DFT results

Experimentally, FeTiO3 (R-3) has a volume of 10.53 Å³/atom (diffraction). With r2SCAN+U, we obtain for FeTiO$_{3}$ (iron titanium trioxide) (Cc, no. 9) a V/N of 10.5 A^3/atom.

Calculations on Li$_{2}$Ni$_{5}$O$_{9}$ (P1, no. 1) with r2SCAN meta-GGA yield a V/N of 9.4 A^3/atom.

With Boltzmann equation in r2SCAN+U, we obtain for CaCuF4 (I4/mcm) a κ$_{C}$/(κ$_{P}$ + κ$_{C}$) at T = 300 K (r2SCAN+U phonon BTE) of 10.39 % and a r2SCAN+U BTE mode-averaged phonon linewidth normalized by frequency at 300 K of 3.01 %.

Calculations on the Zn$_{3}$Zr$_{2}$O$_{7}$ (100) surface (Cmc2$_{1}$, no. 36) with r2SCAN meta-GGA yield a surface energy per unit area of 1.12 J m-2.